Computed values

crystal, space group, system, theory, mean atomic volume [Å³ per atom], experiment
Na2Li2OS, R-3m, -, DFT-PBEsol, 16.0, -
In4AsPN2, P-42m, -, vdW-DF-cx, 21.3, -
Ni5Co4Pd, P4/m, -, DFT-PBEsol, 11.0, -
Ti8C5, R-3m, P = 16 GPa, GFN1-xTB (tight binding), 11.1, -
fluorite PrO2, -, P = 4 GPa, DFT-PBEsol, 12.5, PrO2 (Fm-3m) at ambient pressure: volume = 13.08 Å³/atom (diffraction)
HfPbBa2O6, Fm-3m, -, PW91, 15.7, -
SnCu3, Pmmn, -, rSCAN, 14.0, volume = 14.05 Å³/atom (diffraction)
GeSi5C6, P3m1, -3% uniaxial strain along [11-20], DFT-PBEsol, 10.4, -
ZnCdSe2, P-4m2, -, DFT-PBE, 26.4, -
Ge2As2Te5, P-3m1, "P-3m1 chemical order, 43% hetero-pairs", rVV10, 29.3, -
Zr3Hg, Pm-3n, -, DFT (LDA), 20.4, volume = 21.48 Å³/atom (diffraction)
alpha-tungsten trioxide, P4/nmm, (001)-plane biaxial strain: -1.6%, DFT-r2SCAN, 13.8, unstrained WO3 (P4/nmm): volume = 13.83 Å³/atom (diffraction)
Mn2PtNi5, P4/mmm, -2% uniaxial strain along [100], PET-OMat-S (machine-learned potential), 11.9, -
ThCr2Si2-type Rh2BaAs2, -, uniaxial strain ∥ [100]: +2%, DFT-PBEsol, 21.0, -
zinc-blende SiSn, -, -, MS2, 27.1, -
VHf3O8, P-4m2, -, DFT-PBEsol, 10.5, -